Calculated properties

TiNbSi2 (space group Cmmm)
functional: GGA-PBEsol
remark: without LO-TO splitting
maximum zone-center phonon frequency (no LO-TO splitting): 383 cm⁻¹

rhombohedral aluminum oxide (space group R3m), +0.75% biaxial strain in the (0001) plane
functional: GGA-PBEsol
V/N: 9 A^3/atom
experiment: unstrained Al2O3 (R-3c): volume = 8.50 Å³/atom (diffraction)

AgCrS2 (space group R3m), -1% biaxial strain in the (0001) plane
functional: PBE+U
largest local magnetic moment (spin contribution): 3.270 μ_B
strain energy: 1.457 meV/atom
average in-plane stress (tensile positive): -1.170 GPa
experiment: unstrained AgCrS2 (R3m): ordered moment = 2.66 μB (for Cr, 1.5 K, neutron powder diffraction)

Ti4Si3Ge (space group P2/m)
functional: GGA-PBE
E<sub>f</sub>: -0.5 eV atom⁻¹

Ge3 O9 Sb2, two-dimensional crystal, +1% uniaxial strain in its plane, at right angles to a shortest lattice vector
functional: PBE0@PBE
computed minimum direct band gap: 6.379 eV

orthorhombic Cu4 Pt1 (space group Immm), +2.4% biaxial strain in the (001) plane
functional: GGA-PBEsol
N(E) within ~0.2 eV of E<sub>F</sub>: 0.361 states/eV per atom
strain energy: 11.21 meV/atom
average in-plane stress (tensile positive): 6.032 GPa

In2SeS (space group P3m1), at 1.5 GPa
functional: PBEsol+D3(BJ)
computed minimum direct band gap: 0.420 eV

MgCo3Sn4O12 (space group Im-3)
functional: PBE+U
a: 7.782 Å

rhombohedral Bi2 Fe1 O6 Ru1 (space group R3), -2% biaxial strain in the (11-20) plane
functional: SevenNet-0 (machine-learned potential)
strain energy: 3.064 meV/atom
average in-plane stress (tensile positive): -1.915 GPa

trigonal Hf1 O8 Si3 (space group P3m1)
functional: MACE-MPA-0 (machine-learned potential)
E<sub>f</sub>: -3.0 eV atom⁻¹

orthorhombic As2 Ga3 P1 (space group Imm2), +2.25% shear strain between [010] and [100]
functional: GGA-PBEsol
strain energy: 1.108 meV/atom
τ: 0.730 GPa

PbMg3S2Se2 (space group Cmmm)
functional: r2SCAN+D3(BJ)
CBM effective mass: 0.33 m_0

monoclinic C2 N2 Nb3 W1 (space group Pm)
functional: MACE-MPA-0 (machine-learned potential)
remark: without LO-TO splitting
maximum zone-center phonon frequency (no LO-TO splitting): 546 cm⁻¹

rhombohedral Ge2 Sb4 Se3 Te5 (space group R3m)
functional: optB88-vdW
E<sub>f</sub>: 0.0 eV atom⁻¹

tetragonal Pd1 Ru1 Si2 Zr1 (space group I-4m2)
functional: PET-OMat-S (machine-learned potential)
second-order elastic constant C<sub>44</sub>: 72.78 GPa
ν<sub>VRH</sub>: 0.293
longitudinal sound speed in the polycrystalline material: 6.178 km s⁻¹
S-wave velocity of the polycrystalline material: 3.346 km s⁻¹
θ<sub>D</sub> from elastic constants: 443.5 K

orthorhombic Fe1 Ni2 Pt1 (space group Pmma), +2.4% uniaxial strain along [100]
functional: PET-OMat-S (machine-learned potential)
strain energy: 5.163 meV/atom
uniaxial stress (tension positive): 5.203 GPa